{"compound": "WTiO4", "space_group": "Imm2", "method": "DFT (PBEsol)", "density of states within about 0.2 eV of the Fermi level [states/eV per atom]": 0.292}
{"compound": "Li4MoFe3P4", "space_group": "Amm2", "system": "neutral Li vacancy (next to 4 Fe and 5 P), 24-atom cell", "method": "DFT (PBE)", "mean outward shift of the defect site's first shell of neighbours [Å]": -0.010, "largest shift of a host atom [Å]": 0.053}
{"compound": "trigonal SnGe₂", "space_group": "P3m1", "system": "neutral tin vacancy defect (Vac_{Sn}) (site 2 of 2), 24-atom simulation cell", "method": "DFT (r2SCAN)", "mean outward shift of the defect site's first shell of neighbours [Å]": -0.754, "largest shift of a host atom [Å]": 2.452}
{"compound": "MoPt2-type VNi₂(010) surface", "system": "7.0 Å thick film", "method": "DFT (PBEsol)", "density of states within about 0.2 eV of the Fermi level [states/eV per atom]": 1.277}
{"compound": "2H-NbSe₂", "system": "2D form, 3 layers thick", "measured": "NbSe2 (P63/mmc): work function = 5.9 eV", "method": "r2SCAN+D3(BJ)", "work function [eV]": 5.76}
{"compound": "hexagonal La₃ScGe₃", "space_group": "P-6m2", "system": "titanium dopant on a scandium site (Ti_{Sc}), 1/4 substitution", "method": "DFT (PBE)", "density of states within about 0.4 eV of the Fermi level [states/eV per atom]": 0.721, "spin polarisation near the Fermi level [%]": 8.71, "net spin moment of the cell [μB]": 0.997, "largest spin moment on one atom [μB]": 0.599}
{"compound": "triclinic RuP₄(001) surface", "system": "18.5 Å thick film", "measured": "bulk RuP4 (h, triclinic, P-1): band gap = 0.64 eV (powder, 400 to 550 K, thermal gap, twice the resistivity activation energy, resistivity vs temperature)", "method": "DFT-LDA", "calculated smallest direct gap [eV]": 0.399}
{"compound": "trigonal NiCo₂SiGe(11-20) surface", "space_group": "P3m1", "system": "3.8 Å thick film", "method": "DFT (PBEsol)", "surface energy [J/m2]": 1.91}